Simulation summary

According to MACE-MPA-0 (machine-learned potential), Au2Pd2AgNi [P3m1, #156] has a V/N of 16.2 Å³/atom.
According to r2SCAN meta-GGA, Ag2CaSrAsP [P-3m1, #164] (under biaxial strain of -1.5% in the (0001) plane) has a V/N of 22.4 Å³/atom.
At the DFT (PBEsol) level, ScTlO2 [Ima2, #46] shows a V/N of 17.6 Å³/atom.
According to DFT (PBEsol), K2NiF4-type dicalcium silicate (under 16 GPa pressure) has a V/N of 9.7 Å³/atom. Experiment gives Ca2SiO4 (P21/c) at ambient pressure a volume of 12.38 Å³/atom (diffraction).
According to PET-OMAD-S (machine-learned potential), B2Al3N4P [I-4m2, #119] has a V/N of 9.8 Å³/atom.
According to CHGNet 0.3.0 (machine-learned potential), Cu3AsS2Se2 [Fmm2, #42] has a V/N of 20.2 Å³/atom.
According to optB86b-vdW, WB2 (tungsten diboride) [R-3m, #166] has a V/N of 9.6 Å³/atom. As measured, WB2 (P6/mmm) has a volume of 8.03 Å³/atom (diffraction).
According to DFT (PBEsol), Sn3Si2 [R-3m] (at 1.5 GPa) has a V/N of 27.7 Å³/atom.
According to r2SCAN meta-GGA, PdFe7 [Pmmm, #47] has a V/N of 12.3 Å³/atom.
According to r²SCAN+D3(BJ), TaS2 [R3m] (at 6 GPa) has a V/N of 17.7 Å³/atom. As measured, TaS2 (Fmm2) at ambient pressure has a volume of 35.06 Å³/atom (diffraction).
According to r2SCAN meta-GGA, Co3PtGe2 [P-6m2, #187] has a V/N of 12.9 Å³/atom.
According to DFT (PBEsol), alpha-B [R-3m] (+2.4% biaxial strain in the (11-20) plane) has a V/N of 7.4 Å³/atom. Experimentally, unstrained B (R-3m) has a volume of 7.32 Å³/atom (diffraction).
According to r2SCAN meta-GGA, AlInPSb [P21/m, #11] (under biaxial strain of +1% in the (001) plane) has a V/N of 23.3 Å³/atom.
According to DFT (PBEsol), Zr3Pd4In2 [P-3m1] (at 9 GPa) has a V/N of 16.9 Å³/atom.
At the r2SCAN meta-GGA level, ZnCu2Sc [Fm-3m, #225] shows a V/N of 14.5 Å³/atom.
At the r2SCAN meta-GGA level, Co4Pd5In [P4/mmm] shows a V/N of 14.2 Å³/atom.
According to DFT-LDA, NbSnPtS6 [P3m1] (at 4 GPa) has a V/N of 17.6 Å³/atom.
According to PET-OMat-S (machine-learned potential), BaRh2B2 [I4/mmm] has a V/N of 17.9 Å³/atom. In the lab, it shows a volume of 17.24 Å³/atom (diffraction).
At the PET-MAD-S 1.6 (machine-learned potential) level, Mg2LaTaO6 [R-3] (+1% uniaxial strain along [11-20]) shows a V/N of 12.9 Å³/atom.
At the CHGNet 0.3.0 (machine-learned potential) level, CuAl2O4 (copper aluminate) [Fd-3m, #227] (+0.5% axial strain in the [001] direction) shows a V/N of 9.7 Å³/atom. Experiment gives unstrained CuAl2O4 (Fd-3m) a volume of 9.40 Å³/atom (diffraction).
At the r²SCAN+SOC level, Nb10Pb7 [P-31m] shows a V/N of 21.1 Å³/atom.
According to GFN1-xTB (tight binding), In2Ga2BAs5 [R3m] (-4.5% biaxial strain in the (0001) plane) has a V/N of 21.4 Å³/atom.
At the r2SCAN meta-GGA level, InSc3N4 [R3m] shows a V/N of 14.8 Å³/atom.
At the HSE06 hybrid DFT level, NiHf4Ta5 [P4/mmm, #123] shows a V/N of 19.1 Å³/atom.